A neutral hafnium vacancy defect (site 4 of 4) in Hf7ZrN8 (P-1, No. 2) (cell size N_atoms = 32) was studied in r²SCAN, where its electronic DOS in a window of about ±0.4 eV centered on the Fermi energy equals 0.241 states/eV per atom.
A tantalum substitutional on hafnium in HfGe2 (P3212, No. 153) (1/9 substitution) was studied in HSE12, where its electronic DOS in a window of about ±0.4 eV centered on the Fermi energy equals 0.258 states/eV per atom.
Within PBEsol, Pd12AuSn3 (P4/mmm) is found to have an electronic DOS in a window of about ±0.4 eV centered on the Fermi energy of 0.725 states/eV per atom.
Fe5AgGe2 (P-4m2, No. 115) (dopant pair: middle) was studied in MGGAC, where its electronic DOS in a window of about ±0.4 eV centered on the Fermi energy equals 0.499 states/eV per atom, its spin polarisation of the electronic states near the Fermi level equals -37.75 %, its total magnetic moment per cell equals 26.92 Bohr magnetons and its highest spin magnetic moment among all atomic sites equals 2.874 Bohr magnetons.
Within r2SCAN+D3(BJ)-ATM, a neutral N interstitial in Mg7Au (Fm-3m) (64-atom cell) (remark: doubtful: the cell's symmetry or starting geometry may have kept it from a lower structure) is found to have an electronic DOS in a window of about ±0.4 eV centered on the Fermi energy of 0.388 states/eV per atom.
A neutral palladium vacancy defect in PdAu7 (Fm-3m, No. 225) (cell size N_atoms = 32) was studied in TM, where its electronic DOS in a window of about ±0.4 eV centered on the Fermi energy equals 0.297 states/eV per atom.
Measurements on CuRh2O4 (tetragonally distorted spinel, I41/amd) find an ordered moment of 0.56 μB (powder, for Cu, 4 K, neutron scattering). CuRh2O4 (Fd-3m) was studied in PBEsol, where its electronic DOS in a window of about ±0.4 eV centered on the Fermi energy equals 0.891 states/eV per atom, its spin polarisation of the electronic states near the Fermi level equals -17.20 % and its highest spin magnetic moment among all atomic sites equals 0.217 Bohr magnetons.
A neutral selenium antisite on the sulfur site (next to 3 Sn) in TaSn2S2Se4 (P3m1, No. 156) (cell size N_atoms = 36) was studied in r2SCAN+D3(BJ), where its electronic DOS in a window of about ±0.4 eV centered on the Fermi energy equals 0.237 states/eV per atom.
Au substituting for Cu in Y2Rh3Cu (R-3m) (1 in 4) was studied in HISS, where its electronic DOS in a window of about ±0.4 eV centered on the Fermi energy equals 0.549 states/eV per atom.
Within HSE06, Y2Ga3Al3 (Pmmm, No. 47) is found to have an electronic DOS in a window of about ±0.4 eV centered on the Fermi energy of 0.284 states/eV per atom.
A nickel substitutional on iron in ScFeAl5 (P4/mmm, No. 123) (1/4 substitution) was studied in PBEsol, where its electronic DOS in a window of about ±0.4 eV centered on the Fermi energy equals 0.393 states/eV per atom.
Within r²SCAN, an yttrium substitutional on scandium in Sc2ZnAl (P4/mmm, No. 123) (dopant: Y, 25%) is found to have an electronic DOS in a window of about ±0.4 eV centered on the Fermi energy of 0.557 states/eV per atom.
Zr8AlIn3 (Imm2, No. 44) was studied in r²SCAN, where its electronic DOS in a window of about ±0.4 eV centered on the Fermi energy equals 0.919 states/eV per atom, its Hill-averaged shear modulus GH equals 51.57 GPa, its isotropic Young's modulus in the Voigt–Reuss–Hill (VRH) scheme equals 132.9 GPa, its mixing energy relative to Zr2In and Zr2Al in the P63/mmc structure equals 3.240 meV per atom, its Poisson's ratio (Voigt–Reuss–Hill average) equals 0.289 and its isotropic aggregate VP equals 4.997 km/s.
Within r²SCAN, a neutral copper antisite on the scandium site in ScCu4Al (F-43m, No. 216) (cell size N_atoms = 24) is found to have an electronic DOS in a window of about ±0.4 eV centered on the Fermi energy of 0.365 states/eV per atom.
Within r²SCAN, MnCo3 (R-3m) is found to have an electronic DOS in a window of about ±0.4 eV centered on the Fermi energy of 1.091 states/eV per atom and a spin polarisation of the electronic states near the Fermi level of -47.82 %.
A strontium substitutional on barium in BaMgAu (P-6m2, No. 187) (1/8 substitution) was studied in r2SCAN+SOC, where its electronic DOS in a window of about ±0.4 eV centered on the Fermi energy equals 0.688 states/eV per atom.
MgRh3Zn2O8 (R-3m) was studied in LDA, where its electronic DOS in a window of about ±0.4 eV centered on the Fermi energy equals 0.489 states/eV per atom.
Within rev-vdW-DF2, Ta2PdC (R-3m, No. 166) is found to have an electronic DOS in a window of about ±0.4 eV centered on the Fermi energy of 0.553 states/eV per atom.
An aluminum substitutional on gallium in ZrNbGa (I4/mmm, No. 139) (1/10 substitution) was studied in PBEsol, where its electronic DOS in a window of about ±0.4 eV centered on the Fermi energy equals 0.776 states/eV per atom.
A neutral tantalum vacancy defect in TaNi (P4/mmm, No. 123) (cell size N_atoms = 32) was studied in vdW-DF3-opt1, where its electronic DOS in a window of about ±0.4 eV centered on the Fermi energy equals 0.949 states/eV per atom.
Within WC, Mn2Sn3O8 (C2/m, No. 12) is found to have an electronic DOS in a window of about ±0.4 eV centered on the Fermi energy of 0.063 states/eV per atom, a spin polarisation of the electronic states near the Fermi level of 95.72 % and a highest spin magnetic moment among all atomic sites of 4.604 Bohr magnetons.
Within r²SCAN, Zr3RuLiZn (I4/mmm) is found to have an electronic DOS in a window of about ±0.4 eV centered on the Fermi energy of 0.680 states/eV per atom, a Hill-averaged shear modulus GH of 51.29 GPa, an isotropic Young's modulus in the Voigt–Reuss–Hill (VRH) scheme of 133.4 GPa, a mixing energy relative to Zr3RuZn2 and Zr3RuLi2 in the P4/mmm structure of -43.88 meV per atom, a Poisson's ratio (Voigt–Reuss–Hill average) of 0.300 and an isotropic aggregate VP of 5.119 km/s.
Within PBEsol, Cd2Zn4S2Te3Se (C2) is found to have an electronic DOS in a window of about ±0.4 eV centered on the Fermi energy of 0.037 states/eV per atom and a mixing energy relative to CdZn2STe2 and CdZn2SSe2 in the C222 structure of 7.402 meV per atom.
Within MS-PBEl, a neutral selenium vacancy defect (site 3 of 5) in Nb2W2S3Se5 (Pm, No. 6) (cell size N_atoms = 24) is found to have an electronic DOS in a window of about ±0.4 eV centered on the Fermi energy of 0.411 states/eV per atom.
A neutral strontium antisite on the barium site in BaSr2Ca4 (P3m1, No. 156) (cell size N_atoms = 28) was studied in HSE06, where its electronic DOS in a window of about ±0.4 eV centered on the Fermi energy equals 1.033 states/eV per atom.
A neutral nitrogen antisite on the carbon site in Zr4CuC2N (R-3m, No. 166) (cell size N_atoms = 32) was studied in HSE06 (remark: doubtful: the cells may differ in a second way, such as a distortion that only some of them made, so their differences needn't come from the stated change), where its electronic DOS in a window of about ±0.4 eV centered on the Fermi energy equals 0.367 states/eV per atom.
Within LDA, a neutral Ni vacancy (11-fold site) in Ni5GeSi (P4/mmm) (28-atom cell) is found to have an electronic DOS in a window of about ±0.4 eV centered on the Fermi energy of 0.468 states/eV per atom.
Ag substituting for Ru (site 1 of 9) in Ru9Ir7 (P3m1) (11.1% Ag) was studied in BEEF-vdW, where its electronic DOS in a window of about ±0.4 eV centered on the Fermi energy equals 0.978 states/eV per atom.
A neutral H interstitial in Sc4IrNi2 (R-3m) (28-atom cell) was studied in rMS-RPBEl, where its electronic DOS in a window of about ±0.4 eV centered on the Fermi energy equals 0.555 states/eV per atom.
A neutral platinum interstitial in TiPt3Si6 (P3m1, No. 156) (cell size N_atoms = 30) was studied in MS1, where its electronic DOS in a window of about ±0.4 eV centered on the Fermi energy equals 0.327 states/eV per atom.
Within r²SCAN, a neutral Te vacancy (5-fold site) in YTe2 (P4/nmm) (24-atom cell) is found to have an electronic DOS in a window of about ±0.4 eV centered on the Fermi energy of 0.346 states/eV per atom.
TaWMo5 (I4mm, No. 107) was studied in HSE06, where its electronic DOS in a window of about ±0.4 eV centered on the Fermi energy equals 0.346 states/eV per atom.